Calculated properties

When ordered ScAs0.5Sb0.5 [Imma] is calculated with SevenNet-l3i5 (machine-learned potential), the cell volume per atom is 23.1 Å³/atom. When CsNbO3 [R3m] is calculated with HSE06, the cell volume per atom is 15.4 Å³/atom. As measured, CsNbO3 (P21/c) has a volume of 18.67 Å³/atom (diffraction). We ran PET-OMat-S (machine-learned potential) on Ba2InBi5 [I4mm] (uniaxial strain ∥ [110]: -1.2%) and found that its cell volume per atom is 34.8 Å³/atom. We ran HSE06 on ordered Cs0.5Rb0.5CdSb0.5As0.5 [Amm2] and found that its cell volume per atom is 33.8 Å³/atom. When β-cristobalite-type GeO2 [I-42d] is calculated with HSE06, the cell volume per atom is 16.6 Å³/atom. Experiment gives GeO2 (P42/mnm) a volume of 9.22 Å³/atom (diffraction). When Sn5Se7 [C2/m] is calculated with PET-OMat-S (machine-learned potential), the cell volume per atom is 28.2 Å³/atom. We ran PBEsol on ordered ZnTe0.5S0.25Se0.25 [Cm] and found that its cell volume per atom is 24.2 Å³/atom. We ran MACE-MPA-0 (machine-learned potential) on Zr2Hf2S7Se [Cm] and found that its cell volume per atom is 24.2 Å³/atom. When Ge2SnSSe2 [C2] is calculated with r2SCAN, the cell volume per atom is 24.3 Å³/atom. We ran optB88-vdW on Zr3Ni2Cu [Cmmm] and found that its cell volume per atom is 16.5 Å³/atom. When AgI3 [R-3m] (pressure: 3 GPa) is calculated with GFN1-xTB (tight binding), the cell volume per atom is 34.6 Å³/atom. We ran rVV10 on C8H9NOSe [P-1] (at 1.5 GPa) and found that its cell volume per atom is 9.2 Å³/atom. We ran sX-LDA on ordered Mg0.25Hg0.5Zn0.25Te [I-4] and found that its cell volume per atom is 32.0 Å³/atom. We ran PBEsol on Pt4B [R-3m] and found that its cell volume per atom is 13.9 Å³/atom. When β-ZrSi [Cmcm] (+0.75% uniaxial strain along [100]) is calculated with LDA, the cell volume per atom is 17.1 Å³/atom. When unstrained ZrSi (Cmcm) is measured, the volume is 17.49 Å³/atom (diffraction). When C4O2S4 [P21/c] (pressure: 1.5 GPa) is calculated with HSE06+D3, the cell volume per atom is 15.8 Å³/atom. As measured, C4O2S4 (P21/c) at ambient pressure has a volume of 17.27 Å³/atom (293 K, diffraction). When CrTe5 [Cmcm] is calculated with r2SCAN+rVV10, the cell volume per atom is 31.7 Å³/atom. We ran PET-OMat-S (machine-learned potential) on NbIr2Co [Cmcm] and found that its cell volume per atom is 14.2 Å³/atom. When FePd6Sb [P4/mmm] (under biaxial strain of -1.5% in the (001) plane) is calculated with LDA, the cell volume per atom is 14.4 Å³/atom. When TiPtSi [P-62m] is calculated with SevenNet-l3i5 (machine-learned potential), the cell volume per atom is 15.0 Å³/atom. When InPS3Se [P1] is calculated with HSE06, the cell volume per atom is 26.2 Å³/atom. When HfFe4Zn2Ge [P4/mmm] is calculated with PBEsol (remark: doubtful: it relaxed to a cell whose proportions differ from the given one's by over 8%), the cell volume per atom is 12.4 Å³/atom. We ran SevenNet-0 (machine-learned potential) on TiCuSi [P63/mmc] and found that its cell volume per atom is 13.1 Å³/atom. When chalcopyrite CdGeP2 (under biaxial strain of +3% in the (001) plane) is calculated with CHGNet 0.3.0 (machine-learned potential), the cell volume per atom is 23.3 Å³/atom. In the lab, unstrained CdGeP2 (I-42d) shows a volume of 22.15 Å³/atom (diffraction).